{"compound": "Ni2GeP", "space_group": "Pbcm, no. 57", "system": "(011) surface plane, spin-restricted", "method": "r²SCAN", "specific surface energy [J m⁻²]": 1.26}
{"compound": "Zr3SiO", "space_group": "Cmcm, no. 63", "method": "r²SCAN", "compression modulus [GPa]": 162}
{"compound": "sodium tin sulfide (NaSn4S8)", "space_group": "C2/m, no. 12", "method": "r²SCAN+rVV10", "formation energy per atom [eV/atom]": -0.61}
{"compound": "TeSe3O9", "space_group": "Cc, no. 9", "method": "r²SCAN", "magnetic moment per atom [μB per atom]": 0.00}
{"compound": "Ca2BiO2(AsO4)", "space_group": "Cmc21, no. 36", "system": "(221) surface plane", "method": "r²SCAN+rVV10", "specific surface energy [J m⁻²]": 0.90}
{"compound": "MgBeSi2Sb4", "space_group": "I-4, no. 82", "method": "r²SCAN", "calculated E_gap [eV]": 0.84}
{"compound": "Sc2OSe2", "space_group": "Pnma", "method": "r²SCAN", "magnetic moment per atom [μB per atom]": 0.00}
{"compound": "Cd2ZnO3", "space_group": "Imm2", "method": "r²SCAN", "G-modulus [GPa]": 22, "elastic modulus (E) [GPa]": 62}
{"compound": "niobium cobalt boride (NbCo2B4)", "space_group": "Immm, no. 71", "method": "r²SCAN", "formation energy per atom [eV/atom]": -0.48}
{"compound": "As2S5", "space_group": "P-1", "method": "r²SCAN", "formation energy per atom [eV/atom]": -0.03, "expt.": "As2S5 (amorphous): formation enthalpy -34.76 kcal/mol (298 K)"}
{"compound": "cesium lead oxide (Cs2Pb2O3)", "space_group": "I213, no. 199", "system": "(310) surface plane", "method": "r²SCAN+rVV10", "specific surface energy [J m⁻²]": 0.44}
{"compound": "yttrium iridium silicide (YIr2Si2)", "space_group": "I4/mmm, no. 139", "method": "r²SCAN", "cell volume per atom [A^3/atom]": 16.4, "expt.": "YIr2Si2 (P4/nmm): volume 16.12 Å³/atom (293 K, diffraction)"}
{"compound": "rubidium indium telluride (RbInTe)", "space_group": "Pnma, no. 62", "method": "r²SCAN", "formation energy per atom [eV/atom]": -0.76}
{"compound": "Ruddlesden-Popper SrLa2Al2O7", "space_group": "I4/mmm, no. 139", "method": "HSE", "magnetic moment per atom [μB per atom]": 0.00}
{"compound": "strontium copper fluoride (Sr2CuF6)", "space_group": "Cmce, no. 64", "method": "r²SCAN+U", "calculated E_gap [eV]": 3.71}
{"compound": "calcium aluminum oxide (Ca3Al2O6)", "space_group": "I4/mmm, no. 139", "method": "diffusion Monte Carlo on cohesion (with LDA's fixed nodes, against r²SCAN)", "diffusion Monte Carlo correction to the cohesive energy [eV/atom]": -0.09}
{"compound": "Ca3MgFe2(CO3)6", "space_group": "P-3, no. 147", "method": "HSE", "calculated E_gap [eV]": 3.95}
{"compound": "Ag2BeGeS4", "space_group": "I-4, no. 82", "method": "HSE", "calculated E_gap [eV]": 2.66}
{"compound": "Cu2GaBS4", "space_group": "I-4", "method": "r²SCAN+rVV10", "compression modulus [GPa]": 105}
{"compound": "strontium gallium oxide (Sr3Ga4O9)", "space_group": "P-1, no. 2", "method": "r²SCAN", "compression modulus [GPa]": 82}
{"compound": "KErSe2", "space_group": "R-3m", "method": "GW (G₀W₀@r²SCAN)", "remark": "4f levels left out", "calculated E_gap [eV]": 3.58}
{"compound": "Ag2GaBSe4", "space_group": "I-4, no. 82", "method": "r²SCAN+rVV10", "density [g cm⁻³]": 5.88, "decomposition energy (negative if stable) [meV per atom]": 24, "cohesive energy of the solid [eV/atom]": 3.63}
{"compound": "Pd3PtCu6", "space_group": "P21/m", "method": "r²SCAN", "formation energy per atom [eV/atom]": -0.12}
{"compound": "LiGe3SbTe5", "space_group": "R3m, no. 160", "method": "r²SCAN", "G-modulus [GPa]": 14, "elastic modulus (E) [GPa]": 38}